DFT results

At the HSE06 level, Be2SiS2Cl4 in Ibam shows a theoretical band gap of 4.6 eV. At the r²SCAN+rVV10 level, In2Se2S in P3m1 shows a volume of 26 Å³/atom. According to the study of a defect (r²SCAN, against HSE06's band edges, with one trapped carrier's self-interaction removed), a Li dopant on a Zn site (Li(Zn)) in Zn2CdS3 in Cmc21, no. 36 has a defect's formation energy in mid-gap, under the growth that favours it of 0.06 eV. According to r²SCAN, LaSb2 in P4/nmm, no. 129 (non-spin-polarized) has a density of 6.81 g/cm³, a cohesive energy of 3.90 eV/atom and a states at Fermi level of 0.852 per eV per atom. According to r²SCAN, the (101) surface of Li4Sc3Zr7Ir8Cu3Sn6Sb4 in Pm (remark: may be polar) has a surface energy of 1.6 J/m2. At the r²SCAN, against HSE06's band edges level, N on O's site in Cd2BeO3 in Cmc21 shows a defect's donor level, below the conduction-band bottom of 1.23 eV, a defect's deepest level, from the nearer band edge of 0.92 eV, a defect's acceptor level, above the valence-band top of 1.68 eV, a defect's classical barrier to capture of 0.57 eV and a peak energy of the acceptor's emission of 1.12 eV. According to r²SCAN, Ti2Pt2Ag2O9 in P-3c1, no. 165 (face: (0 0 1)) has a share of the equilibrium shape on {0001} of 45 %. At the r²SCAN+U+rVV10 level, Cu3O4 in C2/c, no. 15 (remark: the magnetic order is undecided) shows a largest atomic moment of 0.65 μB, a magnetisation of 0.16 T and a lead of parallel spins over the best other order of 1 meV per magnetic atom. At the r²SCAN level, IrGa4Y3O12 in Ia-3, no. 206 shows a volume of 12 Å³/atom. At the a search for hops corrected in HSE06 (with a learned potential, which alone relaxed some or all structures) level, cubic pyrochlore Sc2Ge2O7 (ion: H, by: interstitial, directions: 3) shows a migration barrier for interstitial H in all three directions, by HSE06 of 0.54 eV. At the r²SCAN level, a neutral Ga vacancy (V(Ga)) in SnGa3Ag4Sc8 in P4/mmm, no. 123 (Ga-rich) shows a formation energy of 2.0 eV. At the r²SCAN level, the (101) face of CaRb2SiO4 in I-4, no. 82 (remark: perhaps lowered by a distortion) shows a surface energy of 0.6 J/m2. According to r²SCAN, Cr2Ag3O8 in P21/c, no. 14 has a density of 4.90 g/cm³, an energy above competing phases of 33 meV/atom and a cohesive energy of 4.13 eV/atom. According to r²SCAN, NiCo5Sc2B in I4mm, no. 107 has a shear modulus of 58 GPa and a Young's modulus of 158 GPa. According to r²SCAN+rVV10, YLaSe3 in Pnma, no. 62 has a net magnetic moment of 0.0 μB/atom. At the r²SCAN+rVV10 level, SnScBa in P4/nmm, no. 129 shows a shear modulus of 20 GPa and a Young's modulus of 50 GPa. According to r²SCAN+rVV10, InTe in C2/m has a bulk modulus of 21 GPa. Measurements on InTe (I4/mcm) find a bulk modulus of 28.7 GPa (high-pressure diffraction). According to HSE06, NbBiO5 in Cc, no. 9 has a theoretical least direct gap of 2.21 eV. At the r²SCAN level, the (010) face of α-Ta2SrO6 shows a surface energy of 1.1 J/m2. According to r²SCAN, Nb2AlN3 in P63/mmc, no. 194 has a density of 7.10 g/cm³, an energy above competing phases of 59 meV/atom, a cohesive energy of 6.51 eV/atom and a states at Fermi level of 0.02 per eV per atom. At the HSE06 level, MnGeO3 in I41/a (remark: the magnetic order is undecided) shows a net magnetic moment of 0.0 μB/atom. According to r²SCAN+rVV10, the (001) face of Al4LiFrSb2Te4 in C2, no. 5 has a semilocal ionisation energy of 4.21 eV and a semilocal electron affinity of 2.40 eV. According to r²SCAN, In6CuNi2 in I4/mcm, no. 140 has a formation energy of -0.1 eV/atom. At the r²SCAN level, the (0001) face of V2Ti2Rh2N3 in P-3m1, no. 164 (slab: large) shows an adsorption energy of H2O by r2SCAN of -0.39 eV, an adsorption energy of NH3 by r2SCAN of -0.70 eV and an adsorption energy of H2O less that of NH3 by r2SCAN of 0.31 eV.